Calculated properties

ordered Sn$_{0.5}$Si$_{2.5}$C (Cm, No. 8), (001) biaxial strain, ε = -3% by DFT (r2SCAN) -> DOS within ~0.2 eV of E$_F$ 0.085 states/eV per atom, mean in-plane normal stress in the tension-positive convention -7.850 GPa
CaMg$_2$As$_2$ (P-3m1, No. 164) by DFT (PBEsol) -> volume 23 A^3/atom; vs experiment: volume = 23.26 Å³/atom (diffraction)
rocksalt silver chloride, (110) biaxial strain, ε = +3% by DFT (PBEsol) -> theoretical lowest direct bandgap 2.889 eV; vs experiment: unstrained AgCl (Fm-3m): smallest direct gap = 5.15 eV (single crystal, direct transition at zone centre)
B$_2$NP (Cm, No. 8), [001] axis strained uniaxially by -1.2% by GFN1-xTB (tight binding) -> volume 10 A^3/atom
ordered CoSn$_{0.5}$Si$_{0.5}$ (Imm2, No. 44), (100) biaxial strain, ε = -2% by DFT (PBE) -> lattice parameter along the a axis 5.167 Å, b-axis length 7.810 Å, length of lattice vector c 8.628 Å, crystallographic density D$_x$ 7.572 g/cm3, mean nearest-neighbour distance 2.392 Å, min. Sn–1NN distance 2.476 Å
InAl4N5 (R-3m), -1.5% biaxial strain in the (0001) plane by AM05 -> hole effective mass m$_h$* harmonically averaged over directions 0.685 m_0, E$_{strain}$ 8.075 meV per atom, mean in-plane normal stress in the tension-positive convention -9.833 GPa
KSn2BiF2 (P-6m2), at 2 GPa by DFT (PBEsol) -> crystallographic density D$_x$ 6.982 g/cm3, mean nearest-neighbour distance 2.749 Å, mean bond length between the Bi site and its 6 nearest neighbours 3.353 Å
vacancy-ordered double perovskite cesium hexachloroplatinate, (001) biaxial strain, ε = +0.75% by DFT (PBEsol) -> volume 30 A^3/atom; vs experiment: unstrained Cs2PtCl6 (Fm-3m): volume = 29.41 Å³/atom (diffraction)